{"formula": "SnSi5", "sg": "P3m1", "xc": "GFN1-xTB (tight binding)", "volume [Å³ per atom]": 23.4}
{"formula": "Y-Sc-Cu-Ga compound YScCu2Ga2", "sg": "P-3m1", "case": "under 9 GPa pressure", "xc": "DFT (r2SCAN)", "volume [Å³ per atom]": 16.4}
{"formula": "CsCl-type MnPd", "xc": "TM", "remark": "not the ground state", "volume [Å³ per atom]": 14.7, "observed": "volume = 15.63 Å³/atom (diffraction)"}
{"formula": "cadmium zinc oxide (Cd2Zn5O7)", "sg": "R3m", "xc": "DFT (r2SCAN)", "volume [Å³ per atom]": 12.9}
{"formula": "Cd2HgZn3Te6", "sg": "P3m1", "xc": "MACE-MPA-0 (machine-learned potential)", "volume [Å³ per atom]": 33.2}
{"formula": "sodium bismuth indium selenide (Na2BiInSe4)", "sg": "P2/m", "xc": "DFT (r2SCAN)", "volume [Å³ per atom]": 25.6}
{"formula": "SrPtCuZn", "sg": "R3m", "xc": "BEEF-vdW", "volume [Å³ per atom]": 22.4}
{"formula": "Mo-Ni-Al compound MoNiAl2", "sg": "Fm-3m", "xc": "DFT (r2SCAN)", "volume [Å³ per atom]": 13.4}
{"formula": "MgLaPd2Al", "sg": "I-4m2", "xc": "hybrid DFT (HSE06)", "volume [Å³ per atom]": 20.7}
{"formula": "ordered Si0.5Ge0.5", "sg": "Imm2", "case": "under 2 GPa pressure", "xc": "Tersoff (force field)", "volume [Å³ per atom]": 22.1}
{"formula": "barium copper silicide (BaCu2Si)", "sg": "P6_3/mmc", "xc": "r2SCAN+SOC", "volume [Å³ per atom]": 21.2}
{"formula": "potassium thallium indium oxide (K3Tl2InO6)", "sg": "C2/m", "xc": "DFT (r2SCAN)", "volume [Å³ per atom]": 15.3}
{"formula": "ordered In0.5Al0.5As0.5Sb0.5", "sg": "Pmm2", "case": "-1.2% (100) biaxial strain", "xc": "PET-MAD-S 1.6 (machine-learned potential)", "volume [Å³ per atom]": 28.3}
{"formula": "PS", "sg": "C2/c", "case": "under 3 GPa pressure", "xc": "rVV10", "volume [Å³ per atom]": 20.6, "observed": "PS (C2/c) at ambient pressure: volume = 23.57 Å³/atom (diffraction)"}
{"formula": "ordered PbSn0.5Ge0.5P2", "sg": "I-4", "xc": "hybrid DFT (HSE06)", "volume [Å³ per atom]": 25.6}
{"formula": "EuFCl", "sg": "P4/nmm", "xc": "mBEEF", "volume [Å³ per atom]": 20.2}
{"formula": "cadmium mercury zinc sulfide (Cd2HgZn3S6)", "sg": "P3m1", "case": "+1% (10-10) biaxial strain", "xc": "DFT (PBEsol)", "volume [Å³ per atom]": 22.1}
{"formula": "C4Mo2SiZr", "sg": "P3m1", "case": "-0.5% (10-10) biaxial strain", "xc": "DFT (r2SCAN)", "volume [Å³ per atom]": 12.8}
{"formula": "HSY", "sg": "P-6m2", "case": "-0.8% (11-20) biaxial strain", "xc": "PET-OMat-S (machine-learned potential)", "volume [Å³ per atom]": 15.0}
{"formula": "As3Ga2In4P3", "sg": "P3m1", "xc": "DFT (r2SCAN)", "volume [Å³ per atom]": 25.2}
{"formula": "InAl2AsBi2", "sg": "P3m1", "xc": "hybrid DFT (HSE06)", "volume [Å³ per atom]": 30.7}
{"formula": "titanium niobium carbide (Ti2Nb4C3)", "sg": "P-3m1", "xc": "r2SCAN+SOC", "volume [Å³ per atom]": 13.8}
{"formula": "Hf3TiN4", "sg": "Cmmm", "xc": "DFT (PBEsol)", "volume [Å³ per atom]": 10.9}
{"formula": "lithium gallium chloride (LiGaCl4)", "sg": "I-4", "xc": "DFT (PBEsol)", "remark": "doubtful: two programs disagree under PBEsol", "volume [Å³ per atom]": 27.1}
{"formula": "O6PbSrTe", "sg": "P312", "xc": "DFT (PBEsol)", "volume [Å³ per atom]": 15.2}
{"formula": "wurtzite GaAs", "sg": "P63mc", "xc": "PET-OMAD-S (machine-learned potential)", "volume [Å³ per atom]": 22.7, "observed": "GaAs (F-43m): volume = 22.59 Å³/atom (diffraction)"}
{"formula": "V-Ag-Au compound V10AgAu", "sg": "C2/m", "xc": "DFT (r2SCAN)", "volume [Å³ per atom]": 13.9}
{"formula": "Sr3Sc2O6", "sg": "I4/mmm", "case": "+1.2% biaxial strain in the (001) plane", "xc": "DFT (r2SCAN)", "volume [Å³ per atom]": 15.3}
{"formula": "Bi4Te4SeS", "sg": "P2/m", "xc": "SCAN+rVV10", "volume [Å³ per atom]": 32.1}
{"formula": "In3BSb4", "sg": "I-42m", "xc": "MACE-MPA-0 (machine-learned potential)", "volume [Å³ per atom]": 30.9}
{"formula": "YZr2N3", "sg": "I4/mmm", "case": "-1% biaxial strain in the (001) plane", "xc": "MS-B86bl", "volume [Å³ per atom]": 12.7}
{"formula": "KAgO", "sg": "P4/nmm", "xc": "DFT (PBEsol)", "volume [Å³ per atom]": 16.8, "observed": "KAgO (I-4m2): volume = 22.34 Å³/atom (diffraction)"}